DFT results

Compound  Space group  Case  Functional  Remark  Result  experimental value
La4CuO7  C2/m  uniaxially strained by +0.8% along [100]  r2SCAN  -  atomic volume 15.2 A^3/atom  -
Cu3AsS4  Pmm2  -  r²SCAN+D4  doubtful: it includes the strain energy of another functional's geometry  relative energy E_rel (reference: I-42m ordering) 82.73 meV/atom  -
orthorhombic dibismuth triselenide  Pnma  -  PBEsol  -  atomic volume 27.4 A^3/atom  volume = 28.11 Å³/atom (diffraction)
CsRbMgCrH6  P3m1  ferromagnetic  r2SCAN  -  highest spin moment of any atom 1.582 μB  -
VNb2TaSi4  Pmmm  at 12 GPa  WC  -  theoretical bandgap energy 0.00 eV  -
vanadium(IV) telluride (VTe2)  R3m  -  LDA  doubtful: differences from other cells or methods may come from unequal k-meshes, smearings or other settings  net spin moment 0.21 Bohr magnetons per atom  -
CuHg2InSe4  Cm  -  PET-OMAD-S (machine-learned potential)  -  heat of formation -0.29 eV per atom  -
WPtNi2Al4  R3m  +2.25% [11-20] uniaxial strain, lateral dimensions fixed  PBEsol  -  N(E) within ~0.2 eV of EF 0.569 states/eV per atom; strain energy Es 5.852 meV/atom; uniaxial tensile stress (negative in compression) 6.085 GPa  -
NiZn2Ga  P63/mmc  -  PBEsol  -  N(E) within ~0.2 eV of EF 0.258 states/eV per atom  -
Ti5Pb4  I4/mmm  -  r2SCAN  -  net spin moment 0.13 Bohr magnetons per atom  -
CoNiAgCu  Pmm2  uniaxially strained by +0.5% along [001]  PBEsol  -  uniaxial tensile stress (negative in compression) 0.811 GPa  -
RuNi4Al5  P3m1  at p = 2 GPa  r2SCAN  -  a 2.724 angstrom; unit-cell edge length c 19.76 angstrom; density ρ 6.154 g/cm^3; mean nearest-neighbour (NN) spacing 2.438 angstrom; mean bond length between the Ru site and its 12 nearest neighbours 2.639 angstrom  -
InSbS2  R3m  -  HSE06  doubtful: it includes the strain energy of another functional's geometry  heat of formation -0.22 eV per atom  -
Cd6S2SeTe3  C2/m  -  r2SCAN  -  heat of formation -0.50 eV per atom  -
Mo2CrMn3  R-3m  -  PET-OMat-S (machine-learned potential)  -  atomic volume 12.5 A^3/atom  -
OsBi6O12  R-3  -  MACE-MPA-0 (machine-learned potential)  doubtful: it includes the strain energy of another functional's geometry  heat of formation -1.35 eV per atom  -
marcasite-type FeSe2  Pnnm  -  PBEsol  without LO-TO splitting  top zone-centre optical mode 328 cm-1  -
Gd2AgPtAl8Ge4  C2/m  -  SevenNet-l3i5 (machine-learned potential)  -  atomic volume 20.1 A^3/atom  -
Ag2PbVO4  P-6m2  -  PET-OMat-S (machine-learned potential)  -  atomic volume 16.6 A^3/atom  -
C4H5N3Se  P-1  fixed C4H5N3S cell  HSE06+D3(BJ)  -  theoretical bandgap energy 4.54 eV  -
Al8N7As  Fmm2  -  PBEsol  doubtful  static dielectric constant 10.2  -
Zr2Fe2RhPdAl2  P-4m2  fixed Ti2Fe2RhPdAl2 cell  HSE06  -  theoretical bandgap energy 0.00 eV  -
C5H4N2O2  P2_1/m  -  HSE06+D3(BJ)  -  lowest q = 0 optical phonon frequency ν_opt (minus sign if imaginary) 35.09 cm-1  -
CS2  Pbcn  at 2 GPa  PET-OMat-S+D3(BJ) (machine-learned potential)  -  H − H(P42/mnm) -10.66 meV/atom  -
RuCu2Al3  P-3m1  -  vdW-DF-cx  -  theoretical bandgap energy 0.00 eV  -
Hf5ZrSn2Ge  Amm2  uniaxially strained by -1.2% along [010]  r2SCAN  -  a 3.825 angstrom; b lattice parameter 13.01 angstrom; unit-cell edge length c 7.641 angstrom; density ρ 11.30 g/cm^3; mean nearest-neighbour (NN) spacing 2.828 angstrom; minimum first-shell distance around Zr 2.688 angstrom  -
Sc2IrZn  Fm-3m  -  WC  -  atomic volume 17.0 A^3/atom  -
SrMgNi4Sn2  R-3m  -  SevenNet-l3i5 (machine-learned potential)  without LO-TO splitting  top zone-centre optical mode 341 cm-1  -
Hf4MoWPb2  P4/mmm  -  rMS-RPBEl  -  N(E) within ~0.2 eV of EF 0.489 states/eV per atom  -
Pt2AgCu3  P4/mmm  -  PBEsol  without LO-TO splitting  top zone-centre optical mode 234 cm-1  -
TlGaSTe  P3m1  (0001) in-plane biaxial strain of +3%  r²SCAN+D4  -  theoretical bandgap energy 0.00 eV  -
Au2Cu  Fmmm  ordered, space group I4/mmm  r2SCAN  -  unit-cell edge length c 11.39 angstrom; density ρ 16.25 g/cm^3; mean nearest-neighbour (NN) spacing 2.682 angstrom  -